First-principles data

When Ti2RuFeO6 in R3, no. 146 is calculated with DFT (PBEsol), the formation energy per atom is -2.18 eV/atom. When ZrMoN2 in P4/mmm, no. 123 is calculated with r2SCAN meta-GGA, the average volume per atom is 11.1 Å³ per atom. When SiO2 in C2/c, no. 15 (-0.8% uniaxial deformation along [001]) is calculated with PET-MAD-S 1.6 (machine-learned potential), the average volume per atom is 14.3 Å³ per atom. In experiments on unstrained SiO2 (C2/c), the volume is 17.22 Å³/atom (diffraction). When Ca2AuN in Fm-3m, no. 225 (7.5 GPa) is calculated with r2SCAN meta-GGA, the m_e* is 0.15 mₑ. We ran r2SCAN meta-GGA on Si5C3 in Pm and found that its average volume per atom is 11.7 Å³ per atom. We ran DFT (PBE) on W4Mo3 in Fmm2, no. 42 ((001) biaxial strain, ε = -0.5%) and found that its computed electronic band gap is 0.00 eV. We ran DFT (PBEsol) on Pt3IrAl4 in R3, no. 146 (+2% uniaxial deformation along [0001]) and found that its cell length a is 6.837 angstrom, its lattice constant c is 8.544 angstrom, its theoretical density is 12.75 g/cm³, its mean nearest-neighbour (NN) spacing is 2.573 angstrom, its shortest center-to-vertex distance in the Pt coordination polyhedron is 2.572 angstrom and its longest Pt bond length in the first coordination shell is 3.054 angstrom. We ran DFT (PBEsol) on Hf2CoNi3Si4 in C222, no. 21 and found that its cell length a is 5.230 angstrom, its b-axis lattice constant is 9.630 angstrom, its lattice constant c is 5.228 angstrom, its theoretical density is 8.885 g/cm³, its mean nearest-neighbour (NN) spacing is 2.356 angstrom and its shortest center-to-vertex distance in the Co coordination polyhedron is 2.230 angstrom. When Ga2TeSe in P-6m2, no. 187 ((0001) biaxial strain, ε = -2.4%) is calculated with DFT-LDA, the average volume per atom is 25.8 Å³ per atom. We ran MS2 on a sheet of Mo2S3Se (+1.2% biaxial strain in its plane) (remark: doubtful) and found that its EA is 4.79 eV. We ran HSE06 hybrid DFT on TiSSe in P3m1 (on the lattice of SnSSe) and found that its computed electronic band gap is 0.51 eV. When Pt4SSe3Te4 in P3m1, no. 156 (+2% uniaxial deformation along [0001]) is calculated with PBE+D3(BJ), the average volume per atom is 21.6 Å³ per atom. We ran DFT-LDA on SnGeS2 in P4/nmm and found that its formation energy per atom is -0.35 eV/atom. When In2PAs in P-4m2, no. 115 is calculated with PET-OMAD-S (machine-learned potential) (remark: without LO-TO splitting), the highest optical phonon frequency at Γ is 297 cm-1. We ran DFT (PBE) on HfGeSiS6 in P2 and found that its average volume per atom is 32.6 Å³ per atom. When TlAg3Se2 in C2/m, no. 12 is calculated with PET-OMAD-S (machine-learned potential), the average volume per atom is 22.5 Å³ per atom.